Computed values

When cubic BAs (F-43m) (+3% (001) biaxial strain) is calculated with PBEsol, the calculated density is 5.012 g/cm³, the average nearest-neighbor distance is 2.098 Å, the min. As–1NN distance is 2.098 Å, the longest center-to-vertex distance in the As coordination polyhedron is 2.098 Å and the perpendicular strain ε⊥ along the (001) normal is -1.599 %. In the lab, unstrained BAs (zincblende, F-43m) shows a density of 5.22 g/cm³ (300 K).
When intermetallic AgRh₃ (Pm-3m) is calculated with PBEsol, the calculated density is 12.15 g/cm³, the average nearest-neighbor distance is 2.720 Å, the unit cell dimension a is 3.847 Å, the average distance d_avg from Rh to the 12 nearest atoms is 2.720 Å and the average distance d_avg from Ag to the 12 nearest atoms is 2.720 Å.
We ran PBEsol on intermetallic Hf₃Be (P6₃/mmc) and found that its calculated density is 12.41 g/cm³, its average nearest-neighbor distance is 2.870 Å, its unit cell dimension a is 5.917 Å, its unit-cell parameter c is 4.805 Å, its average distance d_avg from Be to the 12 nearest atoms is 2.936 Å and its average distance d_avg from Hf to the 12 nearest atoms is 2.959 Å.
When BAl₂N₃ (P-3m1) is calculated with PBEsol, the calculated density is 4.050 g/cm³, the average nearest-neighbor distance is 1.918 Å, the unit cell dimension a is 2.744 Å, the unit-cell parameter c is 6.717 Å and the B-site bond length averaged over the 6 nearest neighbours is 1.862 Å.
When hafnium zirconium aluminum nitride (HfZr₂AlN₄) (I-4m2) is calculated with PBEsol, the calculated density is 8.338 g/cm³, the average nearest-neighbor distance is 2.134 Å, the unit cell dimension a is 4.471 Å, the unit-cell parameter c is 8.847 Å and the Al-site bond length averaged over the 6 nearest neighbours is 2.160 Å.
When TiSnC2 (P-4m2) is calculated with PBEsol, the calculated density is 5.483 g/cm³, the average nearest-neighbor distance is 2.079 Å, the unit cell dimension a is 3.461 Å, the unit-cell parameter c is 4.818 Å and the Sn-site bond length averaged over the 4 nearest neighbours is 2.173 Å.
When 3R-AgRhO₂ is calculated with PBEsol, the calculated density is 8.067 g/cm³, the average nearest-neighbor distance is 2.044 Å, the unit cell dimension a is 3.054 Å, the unit-cell parameter c is 18.56 Å and the Ag-site bond length averaged over the 2 nearest neighbours is 2.092 Å. Experiment gives it a = 3.069, c = 18.591 Å (powder X-ray diffraction).
We ran PBEsol on rock-salt CaSe (Fm-3m) (+1.2% biaxial strain in the (001) plane) and found that its calculated density is 3.846 g/cm³, its average nearest-neighbor distance is 2.920 Å, its min. Ca–1NN distance is 2.920 Å, its longest center-to-vertex distance in the Ca coordination polyhedron is 2.966 Å and its perpendicular strain ε⊥ along the (001) normal is -0.376 %. In experiments on unstrained CaSe (Fm-3m), the density is 3.82 g/cm³.
We ran PBEsol on rock salt PbSe and found that its calculated density is 8.364 g/cm³, its average nearest-neighbor distance is 3.051 Å, its unit cell dimension a is 6.103 Å and its Pb-site bond length averaged over the 6 nearest neighbours is 3.051 Å. In experiments on it, the density is 8.15 g/cm³ (cubic) and a = 6.127 Å (NaCl type, 300 K).
We ran PBEsol on WP (P63/mmc) and found that its calculated density is 12.53 g/cm³, its average nearest-neighbor distance is 2.448 Å, its unit cell dimension a is 3.195 Å, its unit-cell parameter c is 6.437 Å and its W-site bond length averaged over the 6 nearest neighbours is 2.448 Å. When WP (MnP-type, Pnma) is measured, the density is 12.3 g/cm³.
When PtRhCu6 (P-6m2) is calculated with PBEsol, the calculated density is 11.59 g/cm³, the average nearest-neighbor distance is 2.555 Å, the unit cell dimension a is 5.177 Å, the unit-cell parameter c is 4.192 Å and the Pt-site bond length averaged over the 12 nearest neighbours is 2.592 Å.
We ran PBEsol on Nb₂SiAs (P6₃/mmc) and found that its calculated density is 7.001 g/cm³, its average nearest-neighbor distance is 2.535 Å, its unit cell dimension a is 3.634 Å, its unit-cell parameter c is 11.98 Å and its Si-site bond length averaged over the 6 nearest neighbours is 2.488 Å.
We ran PBEsol on B2 CoAl and found that its calculated density is 6.345 g/cm³, its average nearest-neighbor distance is 2.444 Å, its unit cell dimension a is 2.823 Å and its Co-site bond length averaged over the 12 nearest neighbours is 2.570 Å. In experiments on CoAl (Pm-3m), the density is 6.14 g/cm³ (B2, from lattice parameters) and a = 2.86 Å.
We ran PBEsol on GaAl₂PN₄ (I-42m) and found that its calculated density is 3.966 g/cm³, its average nearest-neighbor distance is 1.813 Å, its unit cell dimension a is 4.764 Å, its unit-cell parameter c is 7.773 Å and its P-site bond length averaged over the 4 nearest neighbours is 1.657 Å.
When intermetallic NbIn (Pm-3m) is calculated with PBEsol, the calculated density is 9.111 g/cm³, the average nearest-neighbor distance is 2.908 Å, the average distance d_avg from Nb to the 8 nearest atoms is 2.908 Å and the average distance d_avg from In to the 8 nearest atoms is 2.908 Å.
When strontium magnesium oxide (SrMg₃O₄) (Pm-3m) is calculated with PBEsol, the calculated density is 3.927 g/cm³, the average nearest-neighbor distance is 2.281 Å, the unit cell dimension a is 4.562 Å, the average distance d_avg from Sr to the 6 nearest atoms is 2.281 Å and the average distance d_avg from Mg to the 6 nearest atoms is 2.281 Å.